Computed values

Within mBEEF, LaYMo2N6 (Amm2) (-1.5% biaxial strain in the (010) plane) is found to have a theoretical minimum direct band gap of 1.134 eV.
Within PBEsol, Mg2CdZn2Te5 (I-4m2) is found to have a hole conductivity effective mass (directional harmonic mean) of 0.280 mₑ, a Voigt–Reuss–Hill shear modulus of 15.73 GPa, an E_Hill of 41.98 GPa, a C11 of 68.09 GPa and a C12 of 22.36 GPa.
aluminium thiophosphate (I-4) was studied in r2SCAN+D3(BJ), where its atomic volume equals 22 Å³ per atom. Experimentally, AlPS4 (P222) has a volume of 23.99 Å³/atom (diffraction).
Within r²SCAN, Ca2LaO3 (P-3m1) is found to have a DOS within ~0.2 eV of E_F of 0.214 states/eV per atom, a Voigt–Reuss–Hill shear modulus of 74.03 GPa, an E_Hill of 184.0 GPa, a C11 of 208.7 GPa, a C12 of 62.92 GPa and a C13 of 77.97 GPa.